Calculated properties

low cristobalite (SiO2) was studied in MACE-MPA-0+D3(BJ) (machine-learned potential) (remark: without LO-TO splitting), where its highest-frequency Γ mode without LO–TO splitting equals 1145 cm^-1. As measured, it has a highest zone-centre phonon of 1196 cm⁻¹ (powder, infrared spectroscopy).
Within LDA, Zn3Cr2Li3 (space group #99) ((001) in-plane biaxial strain of +1.5%) is found to have a total magnetic moment per atom of 0.95 μB/atom.